{"compound": "cubic MgLu2O4", "space_group": "Fd-3m", "method": "r²SCAN", "average volume per atom [Å³ per atom]": 13.5}
{"compound": "Lu2HfN3", "space_group": "P-3m1", "method": "SevenNet-l3i5 (machine-learned potential)", "average volume per atom [Å³ per atom]": 12.7}
{"compound": "ZrGeO4", "space_group": "Cmmm", "system": "at 6 GPa", "method": "GGA-PBEsol", "average volume per atom [Å³ per atom]": 10.8, "experiment": "ZrGeO4 (I41/a) at ambient pressure: volume = 10.41 Å³/atom (diffraction)"}
{"compound": "monoclinic SnSi6C", "space_group": "Cm", "method": "HISS", "average volume per atom [Å³ per atom]": 18.3}
{"compound": "AgInTe2", "space_group": "I-42d", "system": "+0.75% uniaxial strain along [110]", "method": "PBEsol+D3(BJ)", "average volume per atom [Å³ per atom]": 31.9, "experiment": "unstrained AgInTe2 (I-42d): volume = 33.02 Å³/atom (diffraction)"}
{"compound": "orthorhombic IrNiGeSi", "space_group": "Pmn21", "method": "r²SCAN", "average volume per atom [Å³ per atom]": 13.9}
{"compound": "trigonal In5AlAs3P3", "space_group": "P3m1", "method": "GGA-PBEsol", "average volume per atom [Å³ per atom]": 25.8}
{"compound": "Al2SbBi", "space_group": "P-4m2", "method": "r²SCAN", "average volume per atom [Å³ per atom]": 30.8}
{"compound": "monoclinic Li2LaYSe4", "space_group": "P2/m", "method": "r²SCAN", "average volume per atom [Å³ per atom]": 24.7}
{"compound": "TiTa2NbC4", "space_group": "Pmm2", "method": "r²SCAN", "average volume per atom [Å³ per atom]": 10.9}
{"compound": "Zn4SSe3", "space_group": "P-43m", "system": "at 6 GPa", "method": "GGA-PBEsol", "average volume per atom [Å³ per atom]": 20.0}
{"compound": "hexagonal Os2N", "space_group": "P63/mmc", "method": "HSEsol", "average volume per atom [Å³ per atom]": 10.9}
{"compound": "cubic HfMo3N4", "space_group": "Pm-3m", "method": "r2SCAN+D3(BJ)", "average volume per atom [Å³ per atom]": 10.4}
{"compound": "orthorhombic CClF3", "space_group": "Cmc21", "method": "HSE06+D3", "average volume per atom [Å³ per atom]": 16.9}
{"compound": "orthorhombic Ta6NiPt3", "space_group": "Amm2", "system": "under biaxial strain of -0.75% in the (100) plane", "method": "HSE", "average volume per atom [Å³ per atom]": 16.4}
{"compound": "tetragonal LaCuAl2Ga", "space_group": "I4mm", "system": "under biaxial strain of -3% in the (001) plane", "method": "DFT-LDA", "average volume per atom [Å³ per atom]": 17.9}